{"compound": "Na2CdSnS4", "space_group": "I-4", "system": "(100) surface, 12.9 Å film", "method": "HSE06 hybrid DFT", "theoretical smallest direct gap [eV]": 3.003}
{"compound": "α-Na2UO4", "method": "HSE06 hybrid DFT", "theoretical smallest direct gap [eV]": 3.934}
{"compound": "CdCl2", "space_group": "No. 166", "system": "free-standing 2D crystal, 1 ML", "expt.": "bulk CdCl2 (R-3m): band gap 6.4 eV (single crystal, near-normal-incidence reflectance)", "method": "PBEsol+D3(BJ)", "theoretical smallest direct gap [eV]": 4.054}
{"compound": "Hf5SSe8Te", "space_group": "No. 8", "system": "free-standing 2D crystal, 2 monolayers", "method": "HSE03", "theoretical smallest direct gap [eV]": 1.536}
{"compound": "Rb2AgCl7", "space_group": "No. 12", "method": "HSE06 hybrid DFT", "theoretical smallest direct gap [eV]": 1.879}
{"compound": "Y2NBi (100)", "space_group": "No. 129", "system": "9.0 Å thick", "method": "r²SCAN+rVV10", "theoretical smallest direct gap [eV]": 0.458}
{"compound": "RhSbS (001)", "space_group": "No. 198", "system": "12.0 Å thick", "method": "sX-LDA", "theoretical smallest direct gap [eV]": 0.669}
{"compound": "YSiO", "space_group": "R-3m", "system": "(11-20) surface, 3.8 Å film", "method": "HISS", "theoretical smallest direct gap [eV]": 0.930}
{"compound": "Cd2Zn3S4Se", "space_group": "Imm2", "system": "(100) surface, 7.9 Å film", "method": "HISS", "theoretical smallest direct gap [eV]": 3.318}
{"compound": "ZrSSe", "space_group": "No. 10", "system": "free-standing 2D crystal, 4 monolayers", "method": "r²SCAN+D3(BJ)", "theoretical smallest direct gap [eV]": 0.922}
{"compound": "Pd2TeSe6 (0001)", "space_group": "No. 162", "system": "4.8 Å thick", "method": "HISS", "theoretical smallest direct gap [eV]": 1.040}
{"compound": "ZrTi2SiO8 (100)", "space_group": "No. 65", "system": "9.5 Å thick", "method": "HSE06 hybrid DFT", "theoretical smallest direct gap [eV]": 3.080}
{"compound": "Si2GeN4", "space_group": "P21/m", "system": "(010) surface, 5.9 Å film", "method": "rSCAN", "theoretical smallest direct gap [eV]": 1.961}
{"compound": "TlHF2", "system": "(100) film, about 9 Å thick (on the ordered crystal's own axes), with Br for the outermost F", "method": "sX-LDA", "theoretical smallest direct gap [eV]": 3.018}
{"compound": "Tl3ClBr2 (010)", "space_group": "No. 71", "system": "13.0 Å thick", "method": "r2SCAN meta-GGA", "theoretical smallest direct gap [eV]": 3.174}
{"compound": "BaHAt (100)", "space_group": "No. 129", "system": "11.8 Å thick", "method": "mBEEF", "theoretical smallest direct gap [eV]": 3.366}
{"compound": "Pb3SnSSe3 (010)", "space_group": "No. 8", "system": "4.2 Å thick", "method": "HSE12+SOC", "theoretical smallest direct gap [eV]": 2.052}
{"compound": "KZn4P3", "space_group": "R-3m", "system": "(11-20) surface, 4.0 Å film", "method": "HSE06 hybrid DFT", "theoretical smallest direct gap [eV]": 2.377}
{"compound": "ordered Mg0.5Zn0.5O", "system": "(001)-cut slab, around 12 Å thick, {110} surface in the parent cubic setting, substitutional Cd on the outermost Zn sites", "method": "DFT-LDA", "theoretical smallest direct gap [eV]": 0.770}
{"compound": "Ra2ZrO4", "space_group": "No. 139", "method": "HISS", "theoretical smallest direct gap [eV]": 5.569}
{"compound": "IrSbS", "space_group": "Pca21", "system": "(100) surface, 6.0 Å film", "method": "HISS", "theoretical smallest direct gap [eV]": 1.385}
{"compound": "Rb2ZrBr6", "system": "(111) film, about 12 Å thick (on the ordered crystal's own axes)", "method": "HISS", "theoretical smallest direct gap [eV]": 4.482}
{"compound": "KScSe2 (11-20)", "space_group": "No. 166", "system": "5.9 Å thick", "method": "HISS", "theoretical smallest direct gap [eV]": 2.619}
{"compound": "Bi2Ge2O7 (110)", "space_group": "No. 12", "system": "11.3 Å thick", "method": "HSE06 hybrid DFT", "theoretical smallest direct gap [eV]": 3.465}